When Ca₂PbF₆ (P-3m1, no. 164) is calculated with RPBE, the hole conductivity effective mass (directional harmonic mean) is 5.186 mₑ. We ran r2SCAN on CoRuAl₂ (P4/mmm, no. 123) and found that its formation energy is -0.62 eV per atom. When the (10-10) face of wurtzite MgTe (8.0 Å thick film) is calculated with PBE+D3(BJ) (remark: doubtful: it includes the strain energy of another functional's geometry), the surface formation energy is 0.42 J/m2. We ran vdW-DF2 on the (11-20) face of Ga₂NP (P3m1, no. 156) (7.1 Å thick film) (remark: doubtful: it includes the strain energy of another functional's geometry) and found that its surface formation energy is 0.35 J/m2. When the (10-10) face of LuAl₃ (P6₃/mmc, no. 194) (10.5 Å thick film) is calculated with PBEsol, the calculated VBM–CBM gap is 0.00 eV. Measurements on bulk LuAl3 (Pm-3m) find a band gap of 0 eV (a metal, no gap). When the (100) face of CeAuSb₂ (P4/nmm, no. 129) (8.8 Å thick film) is calculated with PBEsol, the surface formation energy is 0.98 J/m2. When Vac(Fe)⁰ in NaFeO₂ (C2/m, no. 12) (32-atom cell, μi = μi(pure element)) is calculated with SCAN (remark: doubtful: it includes the strain energy of another functional's geometry), the defect formation energy is 5.00 eV. When Ti(Sc) in YScInN₃ (I4mm, no. 107) (1/5 substitution) is calculated with PBEsol, the calculated largest gap near EF is 0.526 eV and the calculated energy of the lowest unoccupied state relative to the highest occupied state is 0.000 eV. When Se(Ga)⁰ (next to 1 Ga and 3 S) in Ga₂SeS (P-6m2, no. 187) (32-site supercell) is calculated with LDA, the total magnetic moment per cell is 0.979 Bohr magnetons and the largest atomic spin magnetic moment is 0.441 Bohr magnetons. We ran PBEsol on Vac(Ga)⁰ (site 4 of 5) in Ga₅AlN₆ (Cm, no. 8) (36-site supercell) and found that its avg. 1NN radial relaxation around the defect (+ outward, − inward) is 0.187 Å and its largest displacement of a host atom is 0.200 Å. We ran PBE+D3(BJ) on hcp Cu (P6₃/mmc, no. 194) and found that its DOS near EF (about ±0.2 eV) is 0.320 states/eV per atom and its mean Fermi speed is 9.800 10⁵ m/s. We ran PBEsol on the (010) face of GeSi₂N₄ (P2₁/m, no. 11) (5.9 Å thick film) and found that its E_vac − E_CBM is 4.64 eV. When Hg₂ZnTe₃ (Imm2, no. 44) is calculated with PBE, the bulk modulus B0 is 37 GPa. When Sb(Te) (next to 3 W) in NbWSe₃Te (Pm, no. 6) (1/4 substitution) is calculated with rev-vdW-DF2 (remark: doubtful), the DOS near EF (about ±0.4 eV) is 0.545 states/eV per atom. When the (11-20) face of Pd₂AuSn₂ (P3m1, no. 156) (8.9 Å thick film) is calculated with PBEsol, the electron work function is 4.63 eV. When the (11-20) face of NaCrSSe (R3m, no. 160) (7.4 Å thick film) is calculated with LDA, the largest atomic spin magnetic moment is 3.004 Bohr magnetons. When the (110) surface of chalcopyrite AgGaS2 (I-42d) (10.0 Å film) is calculated with PBEsol, the E_vac − E_CBM is 4.28 eV. We ran PBEsol on P(Se) in Mn₂SSe (R-3m, no. 166) (1/7 substitution) and found that its energy of substitution is 0.75 eV. When the (100) face of MnP-type NiSi (5.1 Å thick film) is calculated with PBE (remark: doubtful: it includes the strain energy of another functional's geometry), the surface formation energy is 2.06 J/m2. We ran PBE on Ni(Au) in AuSbTe₂ (R3m, no. 160) (1/7 substitution) and found that its DOS near EF (about ±0.4 eV) is 0.575 states/eV per atom. When the (100) face of La₃Sn₇ (Cmmm, no. 65) (6.8 Å thick film) is calculated with LDA, the surface formation energy is 0.99 J/m2. We ran LDA on a sheet of NiGaS2Br2 (Pmm2) (1 layer) (remark: doubtful) and found that its total magnetic moment per atom is 0.01 μ_B/atom. We ran PBE on the (11-20) surface of GaAlNAs (P3m1) (3.6 Å film) (remark: doubtful: it includes the strain energy of another functional's geometry) and found that its surface formation energy is 0.29 J/m2. When HfSnS₄ (C2/m, no. 12) is calculated with vdW-DF-cx, the volume is 22.4 Å³/atom.